BaAg2TiF8 [P2/m] (+0.75% biaxial strain in the (100) plane) was studied in PBEsol, where its calculated band gap equals 2.00 eV.
half-Heusler LiZnAs [F-43m, cubic] (under an applied pressure of 3 GPa) was studied in HSE06, where its calculated band gap equals 1.61 eV. Experiment gives LiZnAs (F-43m) at ambient pressure a band gap of 1.51 eV (300 K, optical absorption edge).
Within HSE06, ScIn5N6 [P3m1] is found to have a calculated band gap of 1.22 eV.
LaAg2Ga2 [I4/mmm] was studied in HSE12s, where its calculated band gap equals 0.00 eV.
Within HSE06, trigonal BaTa2O6 [P-31m, trigonal] (under biaxial strain of -3% in the (11-20) plane) is found to have a calculated band gap of 5.86 eV. Experimentally, unstrained BaTa2O6 (orthorhombic) has a band gap of 4.1 eV.
Within r²SCAN, monoclinic BaAgI3 [C2/m, monoclinic] is found to have a calculated band gap of 3.26 eV.
Within vdW-DF-C09, tetragonal WO3 [P-421m, tetragonal] (under biaxial strain of -2.25% in the (100) plane) (remark: doubtful: the cells may differ in a second way, such as a distortion that only some of them made, so their differences needn't come from the stated change) is found to have a calculated band gap of 1.28 eV. In experiments on unstrained WO3 (phase not stated), the band gap is 2.6 eV (direct).
cubic Ba2CaSeO6 [Fm-3m, cubic] was studied in WC, where its calculated band gap equals 2.36 eV.